Calculated properties

Compound & Space group & System & Functional & Remark & Mean atomic volume [A^3/atom] & measured \\
\hline
AgCu4NiBi2 & Pm & - & r²SCAN & - & 16.5 & - \\
magnesium copper gold germanide (Mg$_8$Cu$_5$AuGe$_2$) & C2/m & under 4 GPa pressure & r²SCAN & - & 15.4 & - \\
lithium chromium bromide (Li$_2$CrBr$_4$) & C2/m & +1.6% biaxial strain parallel to (010) & HSE06 & - & 24.6 & - \\
indium bismuth antimonide (In$_2$Bi$_3$Sb) & P$\bar{6}$m2 & uniaxial strain ε = -4.5% along [0001] & r²SCAN & doubtful: the k-mesh, or the interpolation on it, may be too coarse & 29.5 & - \\
chromium vanadium tungsten nitride (CrV$_2$WN$_4$) & P$\bar{6}$m2 & uniaxial strain ε = +3% along [0001] & SOGGA & - & 8.8 & - \\
Ta$_3$Mo$_5$ intermetallic & P4/mmm & - & r²SCAN & - & 16.4 & - \\
barium ytterbium nickel oxide (BaYb$_2$NiO$_5$) & Immm & uniaxial strain ε = -0.75% along [001] & r²SCAN & - & 13.0 & unstrained BaYb2NiO5 (Immm): volume = 13.11 Å³/atom (diffraction) \\
lutetium tin telluride (Lu$_4$SnTe$_4$) & C2/m & - & r²SCAN & - & 31.3 & - \\
Cd$_2$Ag$_4$SiGeS$_8$ & Pm & - & SevenNet-0 (machine-learned potential) & - & 23.4 & - \\
UFe6Ge6 (uranium iron germanide) & P6/mmm & - & PBEsol & - & 13.4 & - \\
CaRuIn intermetallic & Pnma & - & r2SCAN+rVV10 & - & 21.6 & - \\
strontium erbium platinum silicide (Sr$_2$ErPt$_4$Si$_3$) & P$\bar{4}$m2 & -2% biaxial strain parallel to (001) & MACE-MPA-0 (machine-learned potential) & - & 20.1 & - \\
PdGeSi & P4/nmm & - & r²SCAN & - & 16.8 & - \\
magnesium cadmium zinc oxide (MgCdZn$_2$O$_4$) & R3m & uniaxial strain ε = +1% along [0001] & PBEsol & - & 12.8 & - \\
FeCu$_2$Al$_4$ intermetallic & R3m & - & MACE-MPA-0 (machine-learned potential) & - & 13.8 & - \\
strontium palladium hydride (Sr$_2$PdH$_4$) & I4/mmm & - & SOGGA11 & - & 15.9 & - \\